{"formula": "TiCu2Si", "sg": "P4/mmm", "xc": "GGA-PBEsol", "K_0 [GPa]": 159}
{"formula": "GdSnC", "sg": "P4/nmm, #129", "xc": "r²SCAN", "E_f [eV per atom]": 0.28}
{"formula": "K2CrH5", "sg": "P4/mmm", "xc": "HSE06", "largest local spin magnetic moment μ_spin [μB]": 2.412}
{"formula": "Sc3Pt2", "sg": "P-3m1", "xc": "GGA-PBEsol", "E_f [eV per atom]": -1.04}
{"formula": "SiBr4 (silicon(IV) bromide)", "sg": "I-42m, #121", "xc": "HSE06+D3", "calculated band gap E_g [eV]": 5.53}
{"formula": "Ti4RuCu", "sg": "P4/mmm", "case": "on the lattice of Ti4RuAg", "xc": "r²SCAN", "electronic density of states near the Fermi level (within about 0.2 eV) [states/eV per atom]": 0.644, "orientationally averaged unscreened plasma frequency [eV]": 3.553, "ħω_p,ab [eV]": 4.061, "ħω_p,c [eV]": 2.214, "bulk resistivity × MFP, directional mean [10⁻¹⁶ Ω m²]": 15.71, "resistivity–mean free path product in the basal plane [10⁻¹⁶ Ω m²]": 11.75}
{"formula": "PbBiO2Cl", "sg": "Cmcm", "experimental value": "volume = 19.49 Å³/atom (diffraction)", "xc": "GGA-PBEsol", "volume per atom [Å³ per atom]": 19.2}
{"formula": "InAlB2P4", "sg": "Pm, #6", "xc": "HSE12s", "calculated min. direct gap [eV]": 0.934}